Within PET-OMat-S (machine-learned potential), Ta8NiC4S8 in No. 166 (+0.5% biaxial strain in the (0001) plane) is found to have a volume of 15.4 Å³/atom.
Nb3Mn5Co3Zn in P3m1 (+1.5% uniaxial strain along [0001]) was studied in GGA-PBEsol, where its volume equals 12.3 Å³/atom.
Mn6GaGe in No. 123 (-2% biaxial strain in the (100) plane) was studied in PET-OMat-S (machine-learned potential), where its volume equals 12.0 Å³/atom.
C6H4BrNO in No. 14 was studied in r2SCAN+D3(BJ), where its volume equals 11.8 Å³/atom. In experiments on it, the volume is 12.52 Å³/atom (290 K, diffraction).
CsCl-type PuSb was studied in r²SCAN, where its volume equals 27.3 Å³/atom. In experiments on PuSb (Fm-3m), the volume is 30.15 Å³/atom (diffraction).
NaBaHgBi in No. 216 (+1.5% biaxial strain in the (111) plane) was studied in PET-OMAD-S (machine-learned potential), where its volume equals 32.8 Å³/atom.
Fe3Al2Si4 in No. 63 was studied in HSE, where its volume equals 12.0 Å³/atom. Experimentally, it has a volume of 12.81 Å³/atom (293 K, diffraction).
RuGe in No. 191 was studied in BEEF-vdW, where its volume equals 17.2 Å³/atom.
Mn6CN2 in No. 162 (at 10 GPa) was studied in HSE (remark: doubtful), where its volume equals 10.6 Å³/atom.
Within r²SCAN, Mn2B in No. 140 (+1.5% uniaxial strain along [100]) is found to have a volume of 8.6 Å³/atom. As measured, unstrained Mn2B (I4/mcm) has a volume of 9.29 Å³/atom (diffraction).
Ag4In3 in No. 139 was studied in MACE-MPA-0 (machine-learned potential), where its volume equals 20.7 Å³/atom.
Within EAM (force field), Ti2WMoCo8 in No. 156 (at 3 GPa) is found to have a volume of 12.8 Å³/atom.
Na2MgZrSeS3 in No. 12 (C2/m order with 50% unlike pairs) was studied in r²SCAN, where its volume equals 20.8 Å³/atom.
C6H12N2PdS4 in P-1 (at 4.5 GPa) was studied in rVV10, where its volume equals 9.3 Å³/atom.
Within Stillinger-Weber (force field), Hg3S2Se in No. 115 (P-4m2 order with 44% unlike pairs) is found to have a volume of 26.1 Å³/atom.
Within HSE, Ru2PtAl4 in No. 166 is found to have a volume of 14.7 Å³/atom.